Calculated properties

CoPt in Pm-3m, no. 221 by PW91 => density of states N(E) averaged over approximately EF ± 0.2 eV 1.774 states/eV per atom, Fermi-surface average of vF 2.254 10⁵ m/s, spin polarisation near the Fermi level -85.01 %, maximum atom-resolved spin moment 1.920 μB [lab value: CoPt (CuAuI type, P4/mmm): ordered moment 1.6 μB (for Co, ordered)]
GaInO3 in Cm, no. 8 by HSE06@PBE => theoretical Eg 2.7 eV [lab value: GaInO3 (β-Ga2O3 type, C2/m): band gap 3.3 eV (approximate)]
Bi2S3 in R-3m, no. 166 by PBE+D3(BJ) => bulk modulus B 38 GPa [lab value: Bi2S3 (Pnma): bulk modulus 36.6 GPa (pressure-volume equation of state)]
Mg4PdO6 in R-3c by MACE-MPA-0 (machine-learned potential) => volume per atom 11 A^3/atom
ordered AlSe0.5S0.5 in P-6m2, no. 187, biaxial ε∥ = -0.75%, (0001) plane by PBE+D3(BJ) => lowest zone-centre optic mode frequency (negative when imaginary) 23.39 cm⁻¹, relative permittivity εr (electronic contribution, averaged over directions) 6.423, static refractive index n(0) averaged over directions 2.534, ne − no -0.342
Cs2I6PbV in Fm-3m, no. 225 by DFT (PBEsol) => E_form -1.1 eV atom⁻¹
Hf2O6Sn in P-3m1, no. 164 by DFT (PBE) => orientationally averaged effective hole mass (harmonic average) 0.977 m0
IrMo4Pt3 in Pmm2, no. 25 by PET-MAD-S 1.6 (machine-learned potential) => volume per atom 15 A^3/atom
ordered Cd0.75Mg0.25Se0.75Te0.25 in P3m1, no. 156, under uniaxial strain of +0.5% in the [11-20] direction by PET-MAD-S 1.6 (machine-learned potential) => volume per atom 30 A^3/atom
MnP-type FeAs in Pnma, -1.5% biaxial strain in the (100) plane by DFT (PBE) (remark: doubtful) => density of states N(E) averaged over approximately EF ± 0.2 eV 0.195 states/eV per atom
CsCl-type CuZr, biaxial ε∥ = -1.5%, (111) plane by DFT (PBEsol) => volume per atom 17 A^3/atom
AuSn in Pm-3m by DFT (PBE) => bulk modulus B 75 GPa
AsLi2Na in Fm-3m, no. 225 by SCAN (remark: without LO-TO splitting) => highest optical phonon frequency at Γ 335 cm⁻¹
cubic perovskite BaO3Zr, biaxial ε∥ = -2.25%, (001) plane by rigid-ion Morse (force field) => energy relative to the unstrained structure 21.65 meV/atom, direction-averaged in-plane stress σip (positive for tension) -11.07 GPa
Fe2CoAl in P4/mmm, +4.5% shear strain between [110] and [001] by LAK => net magnetic moment μ 1.7 μB/atom
N8Si3Zr3 in R-3m, no. 166 by DFT (PBE) => density of states N(E) averaged over approximately EF ± 0.4 eV 0.085 states/eV per atom